Simulation summary

rhombohedral potassium iodate was studied in hybrid DFT (HSE06), where its calculated minimum direct band gap equals 3.63 eV, its calculated SOC-corrected band gap equals 3.39 eV and its calculated direct band gap with SOC equals 3.39 eV. As measured, KIO3 (P1) has an optical gap of 4.02 eV (single crystal, 298 K, optical absorption edge). Within DFT (r2SCAN), BaAg2GeS4 (I222, #23) is found to have an effective hole mass parallel to a of 0.41 m₀, a b-axis hole mass mh,b of 0.44 m₀ and a c-axis hole effective mass of 0.73 m₀. Within DFT (r2SCAN), Mg6AgAu (P-6m2, #187) is found to have a CIE L* of 90, an a* of 5, a CIE b* of 4 and a metric chroma C*ab of 6. Within r2SCAN+rVV10, SnIrTe4 (C2/m, #12) is found to have an electronic density of states at the Fermi level N(EF) of 0.42 per eV per atom. Within r2SCAN+rVV10, LiN3O4·2H2O (C2/c, #15) is found to have a dE_g/dP of -81.9 meV/GPa, a calculated dE_g/d ln V of 1.79 eV, a calculated rate of change of the minimum vertical gap with the natural logarithm of volume of 1.28 eV and a bulk modulus (K) of 21.8 GPa. CsCl-type thorium monoselenide was studied in DFT (r2SCAN), where its unscreened Drude ħω_p equals 4.89 eV, its first (lowest) plasmon energy equals 10.96 eV, its localized surface plasmon resonance quality factor −ε1/ε2 at 633 nm equals 0.42, its solar absorptance αs (opaque) equals 46 %, its daylight transmission at 10 nm thickness equals 48 % and its average interband ε₂ between 800 and 2500 nm equals 23. Within DFT (r2SCAN), VWMo (I4mm, #107) is found to have a DOS(EF) (with SOC) of 0.39 per eV per atom. SrSn8 (I4/mmm, #139) was studied in DFT (r2SCAN), where its average Bader charge of Sr equals 1.36 e and its average Bader charge of Sn equals -0.17 e. rubidium hyperoxide (RbO2) (Immm, #71) was studied in DFT (r2SCAN), where its ΔEf equals -0.9 eV/atom. Experiment gives RbO2 (I4/mmm) a formation enthalpy of -278.7 kJ/mol (298.15 K, National Bureau of Standards evaluation of solution calorimetry). Within r2SCAN+rVV10, GeIBr (P3m1, #156) is found to have an E_above_hull of 10 meV/atom, a cohesive energy of the solid of 2.76 eV/atom, a volumetric mass density of 4.81 g/cm3 and an energy of formation including the spin-orbit interaction of -0.416 eV/atom. ScRuCu2 (P4/mmm, #123) was studied in DFT (r2SCAN), where its shear modulus of elasticity equals 51.4 GPa, its elastic modulus equals 138 GPa, its Poisson's ratio equals 0.35, its volumetric mass density equals 8.11 g/cm3, its bulk modulus (K) equals 149 GPa and its universal anisotropy factor AU equals 2.7. Within DFT (r2SCAN), Pd3Ag8 (C2/m, #12) is found to have a Re(ε) at 633 nm of -7.3 and an Im(ε) at 633 nm of 11. CoInTaSe3 (P21/m, #11) was studied in DFT (r2SCAN), where its average Bader charge of Co equals 0.30 e, its average Bader charge of In equals 0.64 e, its average Bader charge of Ta equals 1.68 e and its average Bader charge of Se equals -0.88 e. MnFe6Co (R-3m, #166) was studied in DFT (r2SCAN), where its shear modulus of elasticity equals 90.9 GPa, its elastic modulus equals 231 GPa, its Poisson's ratio equals 0.27, its volumetric mass density equals 7.78 g/cm3, its bulk modulus (K) equals 166 GPa and its universal anisotropy factor AU equals 1.2. Within r2SCAN+U, KMnH2BP2O9 (P21/c, #14) is found to have a volume of 12 Å³ per atom. Ti3Si (I4/mmm, #139) was studied in DFT (r2SCAN), where its CIE L* equals 78, its a* equals -1, its CIE b* equals -1 and its metric chroma C*ab equals 2. Within r2SCAN+rVV10 shifted to the HSE06 gap, KPb2CeSe4 (P2/m, #10) is found to have a long-wavelength index of refraction of 2.74, an ε∞ of 7.50, an optical constant n at 589 nm of 3.00, a Δn(λ → ∞) of 0.125, a Δn at 589 nm of 0.174 and a direct-transition absorption onset at α = 1 × 10⁴ cm⁻¹ of 2.49 eV. Within DFT (r2SCAN), Cu6AuZn2 (C2/m) is found to have a Re(ε) at 633 nm of -14 and an Im(ε) at 633 nm of 2.7. Within r2SCAN+U, TlZn2PuCl8 (R-3, #148) is found to have a plutonium 5f occupation number per atom of 5.2, an occupied Pu 5f band center relative to the valence band maximum of -0.63 eV, a chlorine 3p occupation number per atom of 5.5 and an occupied Cl 3p band center relative to the valence band maximum of -2.45 eV. Within DFT (r2SCAN), Mg3Ni2Sn (Fd-3m) is found to have a calculated band-gap energy of 0.0 eV. Within DFT (r2SCAN), HfTaCr4 (F-43m, #216) is found to have a plasma energy ħω_p of 4.49 eV, a root-mean-square Fermi velocity of 4.57 ×10⁵ m/s and a ρλ of 11.4 ×10⁻¹⁶ Ω m². Within DFT (r2SCAN), Pr4MgCo (F-43m, #216) is found to have an electronic density of states at the Fermi level N(EF) of 0.78 per eV per atom. La2CrO2Se2 (P-1, #2) was studied in DFT (r2SCAN), where its ΔEf equals -2.6 eV/atom. Within DFT (r2SCAN), L21 CeCu2In is found to have a volume magnetization μ0M of 0.13 T and a spin polarization at the Fermi level of 63 %.